crystal; symmetry; case; method; result; experiment
Ca2AuAs(1 0 0) slab; #11; -; r²SCAN; E_surf 0.60 J/m2; -
TiTaIr2(1 1 1) slab; #123; -; r²SCAN; E_surf 2.04 J/m2; -
Fe3Al2(1 0 1) slab; #47; slab: large; r²SCAN; "meta-GGA (r2SCAN) adsorption energy for *N -0.65 eV; meta-GGA (r2SCAN) adsorption energy for *O -1.10 eV; r2SCAN adsorption energy of N relative to that of O 0.45 eV"; -
Sc2Co3Al9(3 0 -1) slab; #15; non-spin-polarized; r²SCAN; workfunction 4.43 eV; -
HgWO4; #15; -; r²SCAN+rVV10; bulk modulus B_0 91 GPa; bulk modulus 72.7 GPa (powder, high-pressure X-ray diffraction to 16 GPa)
Na4B2O5; #15; -; r²SCAN; "mass per unit volume 2.31 g cm⁻³; formation energy ΔE_cp relative to the most competing phases 93 meV/atom; E_coh 4.98 eV per atom"; -
Y2W5O2(1 0 7) slab; #139; -; r²SCAN+rVV10; workfunction 3.96 eV; -
Mg3ZnTe4; #215; -; DD-RSH-CAM with spin-orbit coupling; calculated E_g^dir − E_g (DD-RSH-CAM) 0.00 eV; -
Dy3YN4; P63/mmc; -; r²SCAN; ΔH_f -1.88 eV per atom; -
Tl2O; P-3m1; (01-12) surface; r²SCAN+rVV10; E_surf 0.32 J/m2; -
AgScV2O7; #14; -; HSE06; ΔH_f -2.42 eV per atom; -
Bi2ThO4Te; #123; -; r²SCAN+rVV10; total magnetic moment per atom 0.00 μ_B/atom; -
MgCuGa2; #63; -; r²SCAN; ΔH_f -0.19 eV per atom; -
CaIr; #141; V_Ca^0 defect, Ca-rich regime; r²SCAN; defect formation enthalpy ΔH_f 3.64 eV; -
Mg3Mo7O24; R-3c; -; r²SCAN+U; bulk modulus B_0 38 GPa; -
TiTa35InSi17C18(10-11) slab; #156; -; r²SCAN; E_surf 2.28 J/m2; -